DFT results

orthorhombic perovskite BaZrS3 was studied in DFT (PBEsol), where its hole mass (harmonic mean over directions) equals 0.437 m_e. monoclinic GeSi2N4 in Cc, No. 9 (-1.5% biaxial strain in the (001) plane) was studied in GFN1-xTB (tight binding), where its theoretical band gap equals 3.7 eV. orthorhombic Al5B2P7 in Imm2, No. 44 was studied in DFT (PBEsol), where its longest distance from B to its first shell of neighbours equals 2.114 Å. Within DFT (PBEsol), monoclinic RbAlPBr in Cc, No. 9 (+1.5% biaxial strain in the (100) plane, other dimensions held) is found to have an electron effective mass of 0.29 m_e. Li4TaBiV2O12 in R3 (+1.6% biaxial strain in the (0001) plane) was studied in optB88-vdW (remark: doubtful: it includes the strain energy of another functional's geometry), where its energy relative to the unstrained cell equals -0.911 meV/atom. Within DFT (PBEsol), monoclinic PbGa2O4 in Cc, No. 9 (+0.75% biaxial strain in the (001) plane) is found to have a theoretical smallest direct gap of 3.465 eV. Within PET-OMAD-S (machine-learned potential), rhombohedral ordered Sc0.5Al0.5N in R3m, No. 160 is found to have a bulk modulus of 163 GPa. Within DFT-LDA, tetragonal ZnAl2Se4 in I-42m, No. 121 (remark: doubtful) is found to have a hole mass (harmonic mean over directions) of 0.384 m_e. Within PBE+D3(BJ), rhombohedral Mg2SnSiO6 in R3, No. 146 (+1.2% uniaxial strain along [0001]) is found to have a volume of 10 Å³/atom. Within PBE+D3(BJ), hexagonal VMoS2Se2 in P-6m2, No. 187 (on the lattice of TaMoS2Se2) is found to have a magnetic moment of 0.2 μB/atom. Within PET-OMAD-S (machine-learned potential), cubic MgAg2In in Fm-3m, No. 225 is found to have a volume of 18 Å³/atom. monoclinic ordered Ge0.5Si2.5N4 in Pm, No. 6 (+0.8% biaxial strain in the (001) plane) was studied in HSE06@PBE, where its theoretical smallest direct gap equals 5.694 eV. Fe2Co3 in I4/mmm was studied in PET-OMat-S (machine-learned potential), where its volume equals 11 Å³/atom. orthorhombic CuCoPtNi in Pmmm, No. 47 (-0.75% biaxial strain in the (100) plane) was studied in DFT-LDA, where its theoretical band gap equals 0.0 eV. Within DFT (PBEsol), hexagonal SrGa2 in P6/mmm, No. 191 is found to have an elastic constant C13 of 20.87 GPa, an elastic constant C33 of 67.83 GPa, an elastic constant C44 of 28.87 GPa, a Poisson's ratio (Hill average) of 0.207, a longitudinal speed of sound in a polycrystal of 4.297 km/s and a transverse speed of sound in a polycrystal of 2.611 km/s. Within DFT (PBE), tetragonal GaSr2VO6 in P4/mmm, No. 123 (on the lattice of ScSr2VO6) is found to have a density of states within about 0.2 eV of the Fermi level of 0.097 states/eV per atom. monoclinic TiTaWN3 in Pm, No. 6 (at 3 GPa) was studied in r2SCAN meta-GGA, where its volume equals 10 Å³/atom. Within DFT (PBE), tetragonal ScZnTlC2 in P-4m2, No. 115 (at 15 GPa) is found to have a lattice constant a of 3.724 Å, a lattice constant c of 5.272 Å, a density of 7.692 g/cm³, a mean distance to the nearest neighbour of 2.211 Å, a shortest distance from C to its first shell of neighbours of 2.160 Å and a longest distance from C to its first shell of neighbours of 2.160 Å. coesite (SiO2) in C2/c (-1.5% biaxial strain in the (001) plane) was studied in Vashishta (force field), where its lowest optical phonon at the zone centre (negative if imaginary) equals 72.81 cm⁻¹. Within PBE+D3(BJ), a sheet of Bi2S3 is found to have an ionization potential of 6.4 eV. hexagonal HgS in P63mc, No. 186 (started as P63mc (form 2)) was studied in Stillinger-Weber (force field), where its energy relative to the P63mc (form 1) structure equals 0.00 meV/atom. Within WC, antiperovskite Co3SnC in Pm-3m, No. 221 (+2.4% biaxial strain in the (001) plane) is found to have a magnetic moment of 0.3 μB/atom. tetragonal ordered In0.5Ga0.5S in I4/mcm, No. 140 (started as P4/ncc) was studied in DFT-LDA (remark: doubtful: it includes the strain energy of another functional's geometry), where its energy relative to the P-6m2 structure equals -20.59 meV/atom. Within GFN1-xTB (tight binding), TiN (-1% biaxial strain in the (001) plane) is found to have a volume of 9 Å³/atom. In experiments on unstrained TiN (Fm-3m), the volume is 9.49 Å³/atom (diffraction). trigonal LiInTe2 in P3m1, No. 156 (+2.25% biaxial strain in the (0001) plane, other dimensions held) was studied in DFT (PBEsol), where its energy relative to the unstrained cell equals 6.814 meV/atom and its mean in-plane stress, positive in tension equals 1.450 GPa. tetragonal Sr2NiMoO6 (+3% uniaxial strain along [100]) was studied in LDA+U, where its magnetic moment equals 0.2 μB/atom. orthorhombic SnGeSi2O8 in Immm, No. 71 was studied in PBE0@PBE, where its theoretical smallest direct gap equals 5.264 eV. Within SevenNet-0 (machine-learned potential), cubic Ca6ZrO8 in Fm-3m, No. 225 is found to have a bulk modulus of 98 GPa. monoclinic WIr3O8 in P2/m, No. 10 was studied in DFT-LDA, where its density of states within about 0.4 eV of the Fermi level equals 0.483 states/eV per atom. Bi4SeS in Pc was studied in DFT (PBEsol), where its formation energy equals -0.1 eV/atom. Within DFT-LDA, Mo6C5 in C2/m is found to have a volume of 11 Å³/atom. Within DFT (PBEsol), cubic FeCl3 in Pm-3m, No. 221 is found to have a largest spin moment on one atom of 3.528 μB. As measured, FeCl3 (R-3) has an ordered moment of 4.3 μB (for Fe, 4.2 K).